First-principles data

r2SCAN predicts that a substitutional In impurity at the Ge site in Sn2GeSi2 in P-1 (1 in 6) has an a-axis length of 4.171 Å, a unit-cell edge length b of 6.015 Å, a c-axis lattice parameter of 11.11 Å, an average nearest-neighbor distance at the 4-coordinate dopant site of 2.677 Å and a lattice volume change on a per-atom basis of 1.326 %.
PBEsol gives sodium bifluoride (NaHF2) in Pnnm an a-axis length of 4.708 Å, a unit-cell edge length b of 5.548 Å and a c-axis lattice parameter of 3.424 Å.
r2SCAN predicts that a substitutional Si impurity at the Al site (site 1 of 3) in PtCuAl6 in Pmmm (1 in 24) has an a-axis length of 2.762 Å, a unit-cell edge length b of 5.651 Å, a c-axis lattice parameter of 7.621 Å, an average nearest-neighbor distance at the 12-coordinate dopant site of 2.821 Å and a lattice volume change on a per-atom basis of -0.609 %.
r2SCAN gives Pd substituting for Al in fluorite-type PtAl2 in Fm-3m (1 in 16) an a-axis length of 5.908 Å, an average nearest-neighbor distance at the 4-coordinate dopant site of 2.619 Å and a lattice volume change on a per-atom basis of 0.193 %.
Experiment gives CsUZrTe5 (Pmma) a = 6.31, b = 8.23, c = 10.54 Å (153 K, diffraction, on the paper's own axes). PBEsol gives CsUZrTe5 in Pmma an a-axis length of 6.196 Å, a unit-cell edge length b of 8.295 Å and a c-axis lattice parameter of 10.30 Å.
PBEsol predicts that NiYb in Pnma has an a-axis length of 7.226 Å, a unit-cell edge length b of 3.888 Å, a c-axis lattice parameter of 5.403 Å, a theoretical density of 10.14 g/cm^3, a mean nearest-neighbor separation of 2.588 Å and a closest atom–atom distance of 2.334 Å.
r2SCAN gives HgZn2Te3 in Cm an a-axis length of 7.677 Å, a unit-cell edge length b of 13.26 Å and a c-axis lattice parameter of 4.417 Å.
r2SCAN gives Pb3Hf2SnO9 in P3m1 an a-axis length of 5.829 Å and a c-axis lattice parameter of 7.232 Å.
r2SCAN gives Zr5AlSn2 in C2/c an a-axis length of 12.52 Å, a unit-cell edge length b of 11.23 Å and a c-axis lattice parameter of 5.540 Å.
HSE06 gives a substitutional Zr impurity at the Lu site in SrLuCuSe3 in Cmcm (1 in 6) an a-axis length of 4.051 Å, a unit-cell edge length b of 13.55 Å, a c-axis lattice parameter of 10.44 Å, an average nearest-neighbor distance at the 6-coordinate dopant site of 2.786 Å and a lattice volume change on a per-atom basis of -0.558 %.
r2SCAN predicts that Cu substituting for Zn (site 3 of 5) in Be5Zn5S8Te2 in Cm (1 in 10) has an a-axis length of 27.11 Å, a unit-cell edge length b of 3.627 Å, a c-axis lattice parameter of 7.518 Å, an average nearest-neighbor distance at the 4-coordinate dopant site of 2.281 Å and a lattice volume change on a per-atom basis of -1.028 %.
HSE06 gives MgSc2SnO6 in P-3m1 an a-axis length of 3.345 Å, a c-axis lattice parameter of 12.73 Å, a theoretical density of 4.426 g/cm^3, a mean nearest-neighbor separation of 2.006 Å and a closest atom–atom distance of 1.874 Å.
r2SCAN gives Ga substituting for Sn (site 3 of 3) in Pb5Sn3S4Se4 in Pmm2 (1 in 6) an a-axis length of 5.971 Å, a unit-cell edge length b of 6.009 Å, a c-axis lattice parameter of 12.13 Å, an average nearest-neighbor distance at the 6-coordinate dopant site of 2.994 Å and a lattice volume change on a per-atom basis of -1.519 %.
r2SCAN gives a substitutional Ba impurity at the Sr site in SrRuCoAs2 in I-4m2 (1 in 5) an a-axis length of 3.972 Å, a c-axis lattice parameter of 12.30 Å, an average nearest-neighbor distance at the 16-coordinate dopant site of 3.500 Å and a lattice volume change on a per-atom basis of 1.695 %.
r2SCAN gives a substitutional Sn impurity at the As site in In4NP2As in Pm (1 in 4) an a-axis length of 7.092 Å, a unit-cell edge length b of 4.008 Å, a c-axis lattice parameter of 7.171 Å, an average nearest-neighbor distance at the 4-coordinate dopant site of 2.760 Å and a lattice volume change on a per-atom basis of 1.331 %.
r²SCAN+D3(BJ) predicts that a substitutional Bi impurity at the Se site in WSSe in P-6m2 (25% Bi) has an a-axis length of 3.231 Å, a c-axis lattice parameter of 13.13 Å, an average nearest-neighbor distance at the 3-coordinate dopant site of 2.955 Å and a lattice volume change on a per-atom basis of 3.029 %.
HSE06+D3 predicts that Zr2Sn3S7Se3 in Cm has an a-axis length of 22.87 Å, a unit-cell edge length b of 3.696 Å, a c-axis lattice parameter of 8.927 Å, a theoretical density of 4.524 g/cm^3, a mean nearest-neighbor separation of 2.574 Å and a cell angle beta (conventional cell) of 103.3 °.
r2SCAN gives a substitutional Ti impurity at the Ga site in wurtzite gallium nitride in P63mc (1 in 24) an a-axis length of 3.192 Å and a c-axis lattice parameter of 5.189 Å.
r2SCAN predicts that Ti2Mo3 in C2/m has an a-axis length of 12.85 Å, a unit-cell edge length b of 4.453 Å, a c-axis lattice parameter of 2.794 Å, a theoretical density of 8.032 g/cm^3, a mean nearest-neighbor separation of 2.685 Å and a cell angle beta (conventional cell) of 97.28 °.
In the lab, HfAu2In (Fm-3m) shows a = 6.514 Å (diffraction). r2SCAN gives L21 HfAu2In an a-axis length of 6.735 Å.
r2SCAN gives a substitutional Cd impurity at the Ag site in Pd3AgZn in C2/m (1 in 6) an a-axis length of 14.87 Å, a unit-cell edge length b of 2.890 Å, a c-axis lattice parameter of 7.229 Å, an average nearest-neighbor distance at the 12-coordinate dopant site of 2.854 Å and a lattice volume change on a per-atom basis of 0.366 %.
r2SCAN predicts that ScZrRuCo in F-43m has an a-axis length of 6.371 Å.
r2SCAN predicts that a substitutional Hf impurity at the Zr site in γ-zirconium monohydride in P42/mmc (12.5% Hf) has an a-axis length of 3.244 Å, a c-axis lattice parameter of 4.945 Å, an average nearest-neighbor distance at the 4-coordinate dopant site of 2.016 Å and a lattice volume change on a per-atom basis of -0.836 %.
r2SCAN gives a substitutional Nb impurity at the Zr site in HfZrSbAs in P63mc (1 in 8) an a-axis length of 3.917 Å, a c-axis lattice parameter of 13.17 Å, an average nearest-neighbor distance at the 6-coordinate dopant site of 2.786 Å and a lattice volume change on a per-atom basis of -0.701 %.